First-principles data

orthorhombic Hf₂Nb₃Ge₄ (space group Pnma, No. 62) / DFT (r2SCAN) / volume per atom: 17.3 Å³/atom
tetragonal KYTiO₄ (space group P4̄2₁m, No. 113) / r2SCAN+rVV10 / volume per atom: 13.3 Å³/atom
monoclinic Th(NH₂)N (space group P2₁/c, No. 14) / r2SCAN+rVV10 / volume per atom: 11.1 Å³/atom
orthorhombic EuPdCd (space group Pnma, No. 62) / DFT (r2SCAN) / volume per atom: 23.3 Å³/atom [measured: volume = 23.61 Å³/atom (diffraction)]